DFT results

compound; space group; case; theory; remark; result; measured
KLaSe₂; R3̄m, #166; lattice fixed to that of KSmSe₂; HISS; -; computed band gap E_g 3.1 eV; -
SrFe₂PAs; I4mm, #107; -; DFT-LDA; -; V/N 16 Å³/atom; -
Zr4Si2CN; P-3m1; -; DFT-LDA; -; V/N 15 Å³/atom; -
NaAg2AlF6; Fm-3m; -; PET-MAD-S 1.6 (machine-learned potential); -; K_0 70 GPa; -
Sn₂GeSi; Fmm2, #42; (100) plane strained biaxially by -1.5%; GGA-PBEsol; -; V/N 29 Å³/atom; -
MgY₂Al₇; P4̄m2, #115; -; r²SCAN; -; "mass density 3.187 g/cc; average nearest-neighbor distance 2.695 Å; cell length a 4.195 Å; lattice parameter c 11.57 Å; average Y-site bond length (16 nearest neighbors) 3.396 Å"; -
Cl; P2₁/c, #14; P = 4.5 GPa; r2SCAN+D3(BJ); -; "maximum first-shell bond length around chlorine 2.019 Å; volume change -20.87 %"; -
PdNi2Al; P4/mmm; -; HSE; without LO-TO splitting; top zone-centre optical mode 291 cm⁻¹; -
LiSrP; P-6m2; +1.2% biaxial strain in the (11-20) plane; r²SCAN; -; V/N 23 Å³/atom; -
CrB₄; Immm, #71; +0.8% strain applied along the [100] axis; MACE-MPA-0 (machine-learned potential); -; softest optical mode frequency at q = 0 (negative if unstable) 366.6 cm⁻¹; -
CaSc₂O₄; Cmcm, #63; -; GGA-PBEsol; -; "shear modulus (VRH average) 86.63 GPa; VRH Young's modulus 219.9 GPa; ν_VRH 0.269; longitudinal sound speed in the polycrystalline material 8.332 km/s; v_t (polycrystal) 4.683 km/s"; -
NH₄At; Imm2, #44; (001) plane strained biaxially by +2%; GGA-PBEsol; -; "strain energy per atom 0.810 meV/atom; average in-plane stress (σ_xx + σ_yy)/2 (tensile > 0) 0.358 GPa"; -
AuPS₂; Cm, #8; -; CAM-B3LYP; -; computed band gap E_g 3.4 eV; -
Na₃Sr₃AsSb₂; P6̄2m, #189; P = 6 GPa; GGA-PBEsol; doubtful; "orientationally averaged electronic relative permittivity ε_r,∞ 9.405; static refractive index n(0) averaged over directions 3.067"; -
Hf₂MnFeRu₄; I4/mmm, #139; lattice fixed to that of Ta₂MnFeRu₄; GGA-PBEsol; -; computed band gap E_g 0.0 eV; -
PdAgNiSn₂; P3m1, #156; -; GGA-PBEsol; -; V/N 18 Å³/atom; -
CsN₃; R3̄m, #166; -; PET-OMAD-S (machine-learned potential); -; softest optical mode frequency at q = 0 (negative if unstable) 100.1 cm⁻¹; -
Ag₂InAlS₂Se₂; P1, #1; -; optPBE-vdW; -; V/N 25 Å³/atom; -
Na₂MoF₅; P4/mmm, #123; -; TPSS; not the ground state; electron effective mass m* 0.63 m_0; -
MgZn₂SSeTe; P1, #1; -; r²SCAN; -; V/N 25 Å³/atom; -
Ag3PS4; Pmn21; +1.5% biaxial strain in the (001) plane, other dimensions held; r²SCAN; -; computed lowest direct band-gap energy E_dir 1.421 eV; unstrained Ag3PS4 (Pmn21): optical gap 2.43 eV (at room temperature, by diffuse reflectance)
CO2; P43212; -; GGA-PBEsol; -; K_0 132 GPa; CO2 (Pa-3): bulk modulus 8 GPa (from measured speeds of sound)
CsZnP; P6₃/mmc, #194; -; GGA-PBEsol; -; V/N 27 Å³/atom; -
GaAlNP; Cc, #9; -; GGA-PBEsol; -; V/N 15 Å³/atom; -
Cd₂SnSiN₄; I4̄, #82; lattice fixed to that of Zn₂SnSiN₄; HSE; -; computed lowest direct band-gap energy E_dir 2.675 eV; -
Ti₂RhPtGa₂; P6̄m2, #187; -; DFT-LDA; -; V/N 14 Å³/atom; -
TaN; I4₁md, #109; +2.4% (001) biaxial strain, out-of-plane dimension fixed; evGW0@PBEsol; -; computed lowest direct band-gap energy E_dir 1.075 eV; -
LiKMoO₄; I4̄, #82; -; DFT-LDA; -; E_f -2.4 eV/atom; -
anhydrous copper nitroprusside (FeCuC₅N₆O); -; -; GGA-PBEsol; without LO-TO splitting; top zone-centre optical mode 2231 cm⁻¹; -
Ti3Mn2Fe; P4/mmm; +3% biaxial strain in the (001) plane; GGA-PBEsol; -; net magnetization 0.2 μB/atom; -
Ta₄AuC₂As; P6̄m2, #187; -; PET-OMat-S (machine-learned potential); -; "shear modulus (VRH average) 97.70 GPa; VRH Young's modulus 253.1 GPa; C11 320.0 GPa; C12 121.7 GPa; C13 161.0 GPa; C33 331.9 GPa"; -
Cs₂MoCl₅; P4/mmm, #123; -; r²SCAN; not the ground state; softest optical mode frequency at q = 0 (negative if unstable) 42.83 cm⁻¹; -